Within DFT (PBE), Sc4GaN5 in R-3m is found to have a mean atomic volume of 11.2 Å3/atom.
Within MACE-MPA-0 (machine-learned potential), HfTaNb2N4 in R-3m is found to have a mean atomic volume of 11.2 Å3/atom.
MgCdS2 in I-42d was studied in DFT (PBEsol), where its mean atomic volume equals 23.6 Å3/atom.
Within DFT (PBEsol), Fe2NiZn in P4/mmm is found to have a mean atomic volume of 11.4 Å3/atom.
AgAuO in P4/mmm was studied in DFT (PBE), where its mean atomic volume equals 16.5 Å3/atom.
Co2Ag3Cu in P2/m (at 1.5 GPa) was studied in MACE-MPA-0 (machine-learned potential), where its mean atomic volume equals 14.8 Å3/atom.
Within DFT-LDA, TaW in Cmmm is found to have a mean atomic volume of 16.1 Å3/atom.
Experiment gives YTaO4 (P2/c) a volume of 12.25 Å³/atom (diffraction). yttrium orthotantalate in P-4m2 was studied in DFT (PBE), where its mean atomic volume equals 11.6 Å3/atom.
When VO2 (P21/c) at ambient pressure is measured, the volume is 9.84 Å³/atom (diffraction). VO2 in I4/m (at 5 GPa) was studied in SevenNet-0 (machine-learned potential) (remark: doubtful: it relaxed to a cell whose proportions differ from the given one's by over 8%), where its mean atomic volume equals 12.0 Å3/atom.
CuFeCoAu in Pmm2 (biaxial ε∥ = -0.8%, (001) plane) was studied in EAM (force field), where its mean atomic volume equals 12.7 Å3/atom.
Measurements on unstrained CdSe (P63mc) find a volume of 28.05 Å³/atom (diffraction). wurtzite cadmium(II) selenide (biaxial ε∥ = +1.6%, (11-20) plane) was studied in PBE+D3(BJ), where its mean atomic volume equals 29.3 Å3/atom.
Within DFT (PBEsol), Li3Zn in Fm-3m is found to have a mean atomic volume of 15.9 Å3/atom.
When LiC (Immm) is measured, the volume is 11.99 Å³/atom (diffraction). LiC in Immm was studied in DFT (PBE), where its mean atomic volume equals 11.9 Å3/atom.
Ni4Si3Ge in Pm (-1.5% biaxial strain in the (010) plane) was studied in PET-OMat-S (machine-learned potential), where its mean atomic volume equals 12.4 Å3/atom.
InGaSeTe in P4/mbm was studied in MACE-MPA-0 (machine-learned potential), where its mean atomic volume equals 29.3 Å3/atom.
ZrRuC in P-62m was studied in DFT (PBE), where its mean atomic volume equals 12.7 Å3/atom.